| Formula | Space group | Method | Calculated energy gap [eV] | measured |
|---|---|---|---|---|
| ZnC3O3N5H5 | No. 9 | an optimally tuned hybrid with spin-orbit coupling | 7.82 | - |
| MgSnO3 | No. 62 | r²SCAN | 3.03 | MgSnO3 (phase not stated): optical gap = 3.38 eV (film, direct allowed, spray-deposited from 1:1 Mg:Sn solution, annealed at 500 C, Tauc plot) |
| Y7Cu3Te12 | No. 1 | HSE | 1.00 | - |
| Li3Ni4SbO8 | C2/m | r²SCAN+U | 2.29 | - |
| CuHg2InS4 | No. 121 | HSE | 0.67 | - |
| scheelite ZrGeO4 | - | r²SCANh | 5.59 | - |
| CuAlTe2 | No. 122 | HSE06 with spin-orbit coupling | 1.99 | band gap = 2.06 eV |
| LuAuO2 | No. 166 | an optimally tuned hybrid with spin-orbit coupling | 3.79 | - |
| NbO(AsO4) | P4/n | G0W0 with spin-orbit coupling | 5.48 | - |
| Ca2TiO4 | No. 55 | HSE | 4.33 | - |
| CuHg2AlTe4 | No. 31 | HSE | 0.95 | - |
| Ag2ZnSnSeS3 | Cm | HSE | 1.12 | - |
| monazite-type LaVO4 | - | HSE06+D3 | 5.30 | band gap = 3.5 eV (monoclinic monazite, powder) |
| chalcopyrite CuAlS2 | No. 122 | DD-RSH-CAM with spin-orbit coupling | 3.94 | band gap = 3.5 eV (optical absorption and thermoreflectance) |
| Sr2Nb2O7 | Cmc21 | HSE | 4.20 | band gap = 4.0 eV (layered perovskite) |
| Ti3CBi | Cmcm | r²SCAN | 0.00 | - |
| AlGeTe3 | P-31m | DD-RSH-CAM with spin-orbit coupling | 1.43 | - |
| CoZnGa2 | No. 136 | HSE | 0.00 | - |
| Sr3LaFe2Ta2O12 | P1 | HSE | 0.09 | - |
| KTlO2 | No. 166 | r²SCAN+rVV10 | 1.32 | - |
| K2Ga3 | No. 139 | HSE | 0.72 | - |
| As2Se3 | No. 166 | HSE | 0.83 | As2Se3 (amorphous): optical gap = 1.8 eV (approximate) |
| hexagonal WSi2 | No. 180 | HSE | 0.42 | WSi2 (hexagonal, P6222): band gap = 0.4 eV (film, thermal gap from intrinsic region above 800 K, metastable phase, sheet resistivity vs temperature) |
| Cu3InTe4 | P3m1 | HSE | 0.00 | - |
| Y2HfO5 | No. 62 | HSE | 5.29 | - |
| Ti3GeO8 | No. 21 | HSE | 3.96 | - |
| Ag6(PF6)F6 | No. 148 | HSE | 0.00 | - |
| Zr8ON2 | No. 12 | r²SCAN | 0.00 | - |
| ordered In1.5Ga0.5O3 | No. 146 | HSE | 3.08 | - |
| CaPd2As | No. 62 | r²SCAN | 0.00 | - |
| TlAg4Se3 | No. 123 | r²SCAN+rVV10 | 0.00 | - |
| SrW2O6 | C2/m | HSE | 2.57 | - |